Simulation summary

We ran LDA on ZrGeSi2O8 (P2/m) (+2% biaxial strain in the (100) plane) and found that its theoretical bandgap energy is 1.3 eV.

When NaZnAs (P4/nmm, No. 129) is calculated with GGA-PBEsol, the G_VRH is 23.38 GPa, the VRH Young's modulus is 59.17 GPa, the elastic stiffness coefficient c11 is 100.4 GPa, the elastic stiffness coefficient c12 is 15.45 GPa and the elastic stiffness coefficient c13 is 21.21 GPa.

We ran r²SCAN on ScCuCr₂S₄ (P4/mmm, No. 123) and found that its ΔEf is -0.8 eV atom⁻¹.

We ran WC on SrGaGeH (P3m1) (on the lattice of CaGaGeH) and found that its theoretical minimum vertical band gap is 0.560 eV.

When RuPdGe₂ (Pmc2₁, No. 26) is calculated with PET-OMAD-S (machine-learned potential), the incompressibility is 164 GPa.

We ran r²SCAN on a two-dimensional crystal of MoSSe (remark: doubtful) and found that its directionally averaged hole effective mass (harmonic mean) is 0.578 m0.

When AuGaTe₂ (R3m, No. 160) is calculated with PET-OMat-S (machine-learned potential), the elastic stiffness coefficient c44 is 11.60 GPa, the ν (Hill average) is 0.369, the longitudinal sound speed in the polycrystalline material is 2.904 km/s, the polycrystalline shear wave velocity is 1.322 km/s and the θD^el is 139.9 K.

When a two-dimensional crystal of ordered Ge₀.₅Sn₀.₅Se₂ is calculated with HSE06+D3(BJ), the theoretical minimum vertical band gap is 1.017 eV.

When Pb2SiC (Pmm2) (-3.6% uniaxial strain along [001], other dimensions held) is calculated with rev-vdW-DF2 (remark: doubtful), the strain energy per atom is 5.410 meV/atom.

When ordered Hg₀.₂₅Zn₀.₇₅S₀.₅Se₀.₅ (Amm2, No. 38) ((010) plane strained biaxially by -1%) is calculated with WC, the average electron effective mass is 0.09 m0.

When Sc₂GaN₃ (I4/mmm, No. 139) is calculated with GGA-PBEsol, the length of lattice vector a is 3.127 Å, the length of lattice vector c is 13.15 Å, the mass per unit volume is 5.210 g cm⁻³ and the mean distance to the closest neighbouring atom is 2.152 Å.

We ran LDA on a sheet of HfVS4 and found that its density of electronic states g(E) within roughly 0.2 eV on either side of the Fermi level is 0.572 states/eV per atom, its spin polarization around the Fermi energy is 48.90 % and its largest local spin magnetic moment μ_spin is 0.691 μ_B.

When SrTiO3 (R3m) is calculated with GGA-PBE, the G_VRH is 57.26 GPa, the VRH Young's modulus is 149.7 GPa, the elastic stiffness coefficient c11 is 267.6 GPa, the elastic stiffness coefficient c12 is 87.03 GPa and the elastic stiffness coefficient c13 is 57.02 GPa. In the lab, SrTiO3 (Pm-3m) shows a shear modulus of 115 GPa and a Young's modulus of 285 GPa.

When LaYAl₂O₆ (P4/mmm, No. 123) is calculated with SevenNet-l3i5 (machine-learned potential) (remark: without LO-TO splitting), the maximum zone-center phonon frequency (no LO-TO splitting) is 746 cm^-1.

We ran GGA-PBEsol on chalcopyrite CuBS₂ ((001) plane strained biaxially by +0.5%) and found that its length of lattice vector a is 4.963 Å, its length of lattice vector c is 8.974 Å, its mass per unit volume is 4.162 g cm⁻³, its mean distance to the closest neighbouring atom is 2.016 Å, its shortest center-to-vertex distance in the S coordination polyhedron is 1.940 Å and its longest center-to-vertex distance in the S coordination polyhedron is 1.940 Å. Experimentally, unstrained CuBS2 (I-42d) has a = 5.044, c = 8.947 Å (powder X-ray diffraction).

When ordered Hf₀.₅Zr₀.₅N (P-6m2, No. 187) ((0001) plane strained biaxially by +3%) is calculated with GGA-PBE, the average volume per atom is 13 Å3/atom.